When tetragonal CsKOsO4 [I-4, tetragonal] is calculated with SCAN+rVV10, the volume is 24.8 Å³/atom.
When tetragonal HfVSi [P4/nmm, tetragonal] is calculated with OFR2, the volume is 15.6 Å³/atom.
When PbHg2ZnS4 [R3m] is calculated with DFT-PBEsol, the volume is 25.6 Å³/atom.
We ran DFT (r2SCAN) on cubic titanium nitride [Pm-3m, cubic] and found that its volume is 11.6 Å³/atom. As measured, TiN (Fm-3m) has a volume of 9.49 Å³/atom (diffraction).
When orthorhombic Hf2ZrTa3Fe6 [Cmmm, orthorhombic] is calculated with PET-OMat-S (machine-learned potential), the volume is 15.0 Å³/atom.
We ran r2SCAN+D3(BJ)-ATM on monoclinic Y3Zn2CdIn6 [C2/m, monoclinic] and found that its volume is 22.6 Å³/atom.
When BaRuSb [P4/nmm] is calculated with AM05, the volume is 27.2 Å³/atom.
When Cd2Sn2P3Sb [C2] (+4.5% biaxial strain in the (010) plane) is calculated with DFT (r2SCAN), the volume is 28.6 Å³/atom.
We ran DFT (r2SCAN) on tetragonal Mn3PtN [P-4m2, tetragonal] and found that its volume is 12.5 Å³/atom. Measurements on Mn3PtN (Pm-3m) find a volume of 12.53 Å³/atom (diffraction).
When body-centered cubic vanadium (+0.75% uniaxial strain parallel to [111]) is calculated with AM05, the volume is 13.0 Å³/atom. When unstrained V (Im-3m) is measured, the volume is 13.83 Å³/atom (298 K, diffraction).
We ran PET-OMAD-S (machine-learned potential) on trigonal BaBePH [P3m1, trigonal] and found that its volume is 16.8 Å³/atom.
We ran DFT (LDA) on Xe [Pm-3n] and found that its volume is 53.3 Å³/atom.
We ran r2SCAN+D4 on monoclinic Zn3Al [C2/m, monoclinic] ((010)-plane biaxial strain: -2%) (remark: doubtful: the k-mesh, or the interpolation on it, may be too coarse) and found that its volume is 14.6 Å³/atom.
We ran AM05 on cubic Ta2WCo [Fm-3m, cubic] and found that its volume is 15.2 Å³/atom.
When trigonal Mg2Y2LuIn [P-3m1, trigonal] ((0001)-plane biaxial strain: -0.75%) is calculated with r2SCAN+SOC, the volume is 25.9 Å³/atom.
When tetragonal LaPdSn2Si [I4mm, tetragonal] is calculated with DFT-PBEsol, the volume is 22.4 Å³/atom.
We ran r2SCAN+SOC on TaAu5 [P-62m] and found that its volume is 17.2 Å³/atom.
We ran PET-MAD-S 1.6 (machine-learned potential) on tetragonal K2TeBr4I2 [I4/m, tetragonal] ((001)-plane biaxial strain: +1.5%) and found that its volume is 37.7 Å³/atom.
We ran hybrid DFT (HSE06) on Sn2GeS3 [Cm] and found that its volume is 24.1 Å³/atom.
When monoclinic InGaAl4N6 [Cm, monoclinic] is calculated with DFT (r2SCAN), the volume is 11.3 Å³/atom.
When WSn [I4/mmm] is calculated with DFT-PBEsol, the volume is 20.2 Å³/atom.
When tetragonal zinc silicate [I-42m, tetragonal] (+1% uniaxial strain parallel to [001]) is calculated with DFT (LDA), the volume is 11.7 Å³/atom. Measurements on unstrained Zn2SiO4 (R-3) find a volume of 12.46 Å³/atom (diffraction).
We ran MACE-MPA-0+D3(BJ) (machine-learned potential) on R-niobium pentoxide [C2/m, monoclinic] and found that its volume is 14.5 Å³/atom. Measurements on it find a volume of 14.64 Å³/atom (diffraction).
When orthorhombic Nb4CN3 [Amm2, orthorhombic] is calculated with DFT (r2SCAN), the volume is 11.0 Å³/atom.